{"compound": "Ca₂CdPSb", "space_group": "Cmc2₁", "system": "+1% [100] uniaxial strain", "method": "PBEsol0", "calculated smallest direct gap [eV]": 1.939}
{"compound": "VIrRhCo", "space_group": "Pmmm", "system": "P = 8 GPa", "method": "SevenNet-l3i5 (machine-learned potential)", "average volume per atom [Å3/atom]": 12.7}
{"compound": "trirutile nickel tantalate", "method": "DFT-PBEsol", "average volume per atom [Å3/atom]": 11.2, "measured": "volume = 11.33 Å³/atom (diffraction)"}
{"compound": "AgPtAu₆", "space_group": "I4/mmm", "system": "(110) biaxial strain, ε = +2.25%", "method": "PET-OMat-S (machine-learned potential)", "strain energy per atom [meV/atom]": 3.398, "mean in-plane normal stress in the tension-positive convention [GPa]": 1.542}